Calculated properties

Al₃PAs₂ (Cc, monoclinic)
functional: HSE06@PBE
computed smallest direct gap: 2.359 eV

ordered Ga₀.₂Al₀.₈As (Cm, monoclinic)
functional: DFT (r2SCAN)
computed smallest direct gap: 2.209 eV

2H-SiC (P6₃mc, hexagonal)
functional: PBE+D3(BJ)
computed smallest direct gap: 3.942 eV
expt.: SiC (cubic, F-43m): smallest direct gap 6.0 eV (300 K)

Al₄GeO₈ (C2/m, monoclinic), (001)-oriented surface, 15.1 Å thin film
functional: DFT (PBE)
computed smallest direct gap: 2.053 eV

ordered Cd₀.₅Zn₀.₅Se (R3m, rhombohedral), (112̄0)-oriented surface, 6.2 Å thin film
functional: WC
computed smallest direct gap: 1.688 eV
expt.: bulk Cd0.5Zn0.5Se (alloy, F-43m): band gap 2.1 eV (experimental value quoted from Adachi's 2009 compilation)

brannerite-type CdV2O6 (C2/m), (010) surface, 5.3 Å film
functional: DFT (PBEsol)
computed smallest direct gap: 2.154 eV

InRbTe₂, (101) thin film, thickness ≈ 8 Å, Au substituted for the outermost Rb
functional: HSEsol
computed smallest direct gap: 2.031 eV

orthorhombic PbCsBr₃, (010)-oriented surface, 6.8 Å thin film
functional: DFT (PBEsol)
computed smallest direct gap: 3.419 eV

ordered In₀.₈Ga₀.₂P₀.₈As₀.₂ (Cm, monoclinic), (010)-oriented surface, 4.1 Å thin film
functional: HSE06@PBE
computed smallest direct gap: 2.308 eV

Pd3P2S8 (P-3m1)
functional: HSE06@PBE
computed smallest direct gap: 2.720 eV

rock-salt SnSe (Fm-3m), (110) surface, 4.2 Å film
functional: hybrid DFT (HSE06)
computed smallest direct gap: 1.961 eV
expt.: bulk SnSe (orthorhombic (GeS-type, Pnma)): smallest direct gap 1.07 eV (single crystal, 20 K, photoreflectance)

ordered Ge₀.₅Si₀.₅O₂ (Pmn2₁, orthorhombic)
functional: DFT-LDA
computed smallest direct gap: 2.630 eV

MgSiN₂ (P3m1, trigonal), (112̄0)-oriented surface, 6.2 Å thin film
functional: PBE0@PBE
computed smallest direct gap: 3.859 eV
expt.: MgSiN2 (Pna21): smallest direct gap 6.35 eV (film, optical transmittance)

Zr2N2S (P63/mmc), (11-20) surface, 7.1 Å film
functional: DFT (r2SCAN)
computed smallest direct gap: 1.997 eV

ordered Ga₀.₆Al₀.₄P (R3m, rhombohedral)
functional: HSE06+D3(BJ)
computed smallest direct gap: 2.648 eV

ordered Ga₀.₅Al₀.₅N (Pmc2₁, orthorhombic), (010)-oriented surface, 16.3 Å thin film
functional: DFT (PBE)
computed smallest direct gap: 2.470 eV